Experimentally, Fe2AlB2 (Cmmm) has an ordered moment of 1.19 μB (powder, for Fe, 2 K, saturation magnetization per Fe atom). DFT-HSE06 predicts that Fe2AlB2 [P4/mbm, tetragonal] has a density of states within about 0.4 eV of the Fermi level of 0.151 states/eV per atom, a spin polarisation near the Fermi level of -4.74 % and a largest spin moment on one atom of 1.773 μB.

DFT-PBEsol predicts that ordered Ta1.5Nb2.5W3 [Amm2, orthorhombic] (remark: doubtful: it relaxed to a cell whose proportions differ from the given one's by over 8%) has a density of states within about 0.4 eV of the Fermi level of 0.794 states/eV per atom and an energy of mixing from Ta4W3 and Nb4W3 in the I4/mmm structure of 0.442 meV/atom.

DFT-PBEsol predicts that substitutional Fe on the Mn site in MnIr4Ga3 [I4/mmm, tetragonal] (substitution level 1/4) has a density of states within about 0.4 eV of the Fermi level of 0.408 states/eV per atom, a spin polarisation near the Fermi level of 7.17 %, a net spin moment of the cell of 17.86 μB and a largest spin moment on one atom of 3.598 μB.

mBEEF gives a neutral N vacancy (site 4 of 7) in HfZr4Nb2N7 [Cm] (42-atom cell) a density of states within about 0.4 eV of the Fermi level of 0.329 states/eV per atom.

DFT-PBEsol predicts that a neutral N interstitial defect in La3PdAl3Si2 [P31m, trigonal] (periodic cell with 27 atoms) has a density of states within about 0.4 eV of the Fermi level of 0.457 states/eV per atom.

DFT (LDA) gives Cd substituting for Rh (site 2 of 2) in NbRh [Pmma] (8.33% Cd) a density of states within about 0.4 eV of the Fermi level of 0.885 states/eV per atom.

DFT-r2SCAN gives a neutral Xe interstitial defect in YRhAu2 [I-4m2, tetragonal] (periodic cell with 32 atoms) (remark: doubtful: a label or description may not fit the structure that was computed) a density of states within about 0.4 eV of the Fermi level of 0.378 states/eV per atom.

N12 gives a neutral P vacancy (next to 1 Pd and 3 Si) in PdSi2P3 [Imm2] (30-atom cell) (remark: doubtful: the average over energy may be far from the value at the Fermi level itself, and can even change the other way) a density of states within about 0.4 eV of the Fermi level of 0.245 states/eV per atom.

DFT-HSE06 gives substitutional As on the Sb site (site 1 of 2) in Ca8Sb5Te [I-4, tetragonal] (substitution level 1/10) a density of states within about 0.4 eV of the Fermi level of 0.406 states/eV per atom.

rMS-RPBEl gives a neutral P-on-S antisite in La3P2S [P-3m1] (54-atom cell) a density of states within about 0.4 eV of the Fermi level of 0.282 states/eV per atom.

DFT-r2SCAN gives a neutral P antisite on the As site (site 1 of 2) in Sc6As3PS2 [C2/m, monoclinic] (periodic cell with 36 atoms) a density of states within about 0.4 eV of the Fermi level of 0.298 states/eV per atom.

r2SCAN+rVV10 gives substitutional Cd on the Ag site in Ag3Sn [Pm-3m, cubic] (substitution level 1/24) a density of states within about 0.4 eV of the Fermi level of 0.287 states/eV per atom.

DFT-PBEsol gives substitutional Ga on the Al site in SrScPd2Al [I-4m2, tetragonal] (substitution level 1/5) a density of states within about 0.4 eV of the Fermi level of 0.710 states/eV per atom.

DFT-HSE06 predicts that HfNb4MoN6 [R3, rhombohedral] has a density of states within about 0.4 eV of the Fermi level of 0.127 states/eV per atom.

MS-B86bl gives substitutional Mo on the Fe site in Nb2V3Fe [R-3m, rhombohedral] (substitution level 1/4) a density of states within about 0.4 eV of the Fermi level of 0.866 states/eV per atom.

vdW-DF gives a neutral Ca-on-Mg antisite (next to 2 Ca, 3 In and 5 Mg) in Ca3Mg7In4 [P-1] (28-atom cell) a density of states within about 0.4 eV of the Fermi level of 0.504 states/eV per atom.

DFT-PBEsol predicts that C substituting for B in Ti2TaB6 [P6/mmm] (1 in 18) has a density of states within about 0.4 eV of the Fermi level of 0.239 states/eV per atom.

HISS predicts that TaSn3S4Se4 [Pm, monoclinic] has a density of states within about 0.4 eV of the Fermi level of 0.178 states/eV per atom.

DFT-PBEsol predicts that substitutional O on the F site in SrAuF4 [I4/mcm, tetragonal] (substitution level 1/16) has a density of states within about 0.4 eV of the Fermi level of 0.354 states/eV per atom.

DFT-r2SCAN gives Ge10Si3C3 [P3m1, trigonal] a density of states within about 0.4 eV of the Fermi level of 0.130 states/eV per atom.

DFT-r2SCAN predicts that an Ir substitutional in fcc Pt (substitution level 1/27) has a density of states within about 0.4 eV of the Fermi level of 1.469 states/eV per atom.

DFT-HSE06 gives the neutral La vacancy in LaAg3In2 [P63/mmc, hexagonal] (periodic cell with 36 atoms) (remark: doubtful) a density of states within about 0.4 eV of the Fermi level of 0.393 states/eV per atom.

optB86b-vdW gives Br substituting for Te in PdTeI [P42/mmc] (1 in 8) a density of states within about 0.4 eV of the Fermi level of 0.483 states/eV per atom.

DFT-PBEsol predicts that substitutional vanadium on the Ti site in Ti6Al2N [Fm-3m, cubic] (substitution level 1/24) has a density of states within about 0.4 eV of the Fermi level of 1.036 states/eV per atom.